Calculations on MoO3 (molybdenum oxide) in No. 189 with r2SCAN+rVV10 yield a cell volume per atom of 15 Å³ per atom. Experiment gives MoO3 (Pnma) a volume of 12.68 Å³/atom (diffraction). With r2SCAN meta-GGA, we obtain for Y6BeI12 (yttrium beryllium iodide) in No. 148 a cell volume per atom of 39 Å³ per atom. Calculations on SiO2 in I-42d (element: O) with r2SCAN, harmonic yield a square root of the one-axis MSD of oxygen atoms at 298 K calculated with the r²SCAN functional of 0.113 angstrom. With HSE06 hybrid DFT, we obtain for V2O5 (vanadium oxide) in No. 191 a formation energy per atom of -2.1 eV/atom. Measurements on V2O5 (Pmmn) find a formation enthalpy of -1556 kJ/mol (298 K). With Boltzmann equation in r2SCAN+U, we obtain for AlWO4 (aluminum tungsten oxide) in No. 65 (temperature: 300) an average lattice thermal conductivity at room temperature from the Boltzmann transport equation with r2SCAN+U of 24.46 W m-1 K-1, a smallest eigenvalue of the κ_lat tensor (r2SCAN+U, T = 300 K) of 13.53 W m-1 K-1, a maximum-to-minimum directional phonon thermal conductivity ratio at room temperature from r²SCAN+U of 2.4, a mode-averaged phonon linewidth normalized by frequency at room temperature in r2SCAN with a Hubbard U correction of 1.2 % and a relative contribution of phonon coherences to the lattice thermal conductivity at room temperature (BTE, r2SCAN+U) of 1.98 %. With Boltzmann equation in r2SCAN+rVV10, we obtain for Sr3LaBi3 in Cc a relative coherence contribution to the lattice thermal conductivity at room temperature (BTE, r2SCAN) of 11.84 %, a ratio of κL in the most conductive direction to that in the least conductive at room temperature (Boltzmann transport, r²SCAN) of 1.06, a κ_lat along the lowest-conductivity axis (T = 300 K, BTE, r²SCAN) of 1.18 W m-1 K-1, an average phonon linewidth-to-frequency ratio at room temperature from the Boltzmann transport equation with r2SCAN of 1.59 % and an average lattice thermal conductivity at room temperature from the Boltzmann transport equation with r2SCAN of 1.21 W m-1 K-1. With r2SCAN meta-GGA, we obtain for a (0 1 0)-oriented surface of Sr-La-Pt compound Sr7LaPt2 in No. 12 a workfunction of 2.5 eV. With HSE06 hybrid DFT, we obtain for BaCaInSbO6 in No. 4 a magnetic moment per atom of 0.0 μB/atom. Calculations on CaLaNb2O3N3 in No. 26 with HSE06 hybrid DFT yield a formation energy per atom of -2.2 eV/atom. Calculations on CaNiCo2O6 in Cmcm with r2SCAN+rVV10 yield a shear elastic modulus of 70 GPa and an E-modulus of 178 GPa. Calculations on SiB4O8 in No. 5 with r2SCAN meta-GGA yield a cell volume per atom of 8 Å³ per atom. Calculations on W2MoS6 (tungsten molybdenum sulfide) in No. 156 (temperature: 300, mass of: W, mass: 96.0) with Boltzmann equation in r2SCAN+rVV10, with W's mass set to 96 yield a share of κ_lat due to interband phonon tunnelling at room temperature (r2SCAN, Boltzmann equation, mass substitution on one element) of 0.09 %, a 4-phonon to total scattering rate ratio τ_4ph⁻¹/τ_tot⁻¹ for heat-carrying modes with one element's mass rescaled (phonon BTE, r2SCAN, 300 K) of 1.9 %, a phonon MFP at 50% κL accumulation at room temperature from the r2SCAN BTE with the atomic mass of one element modified of 187.8 nm, a κph,a (300 K, r2SCAN BTE, modified mass for one atomic species) of 120.91 W m-1 K-1, a b-axis lattice thermal conductivity at room temperature (BTE, r2SCAN) with the atomic mass of one element changed of 120.91 W m-1 K-1 and a c-axis lattice thermal conductivity at room temperature from the Boltzmann transport equation in r2SCAN with the atomic mass of one element altered of 1.97 W m-1 K-1. With r2SCAN+rVV10, we obtain for a (0 4 1)-oriented surface of TaTe5 (tantalum telluride) in No. 63 a workfunction of 4.4 eV. Calculations on MgZn4O5 (magnesium zinc oxide) in No. 82 with r2SCAN meta-GGA yield a cell volume per atom of 12 Å³ per atom. With phonons alone in r2SCAN, at 300 K, we obtain for Ti3SiN2 in No. 194 (spin-orbit: if heavy) a phonon contribution to the electrical resistivity at room temperature at the r2SCAN level, with any spin-orbit coupling (SOC) correction included of 52.74 uOhm cm and an electron mean free path λ at room temperature (r2SCAN, with any SOC correction) of 3.5 nm. Calculations on CsHgAlSe3 (cesium mercury aluminum selenide) in No. 15 with r2SCAN meta-GGA yield a formation energy per atom of -1.0 eV/atom.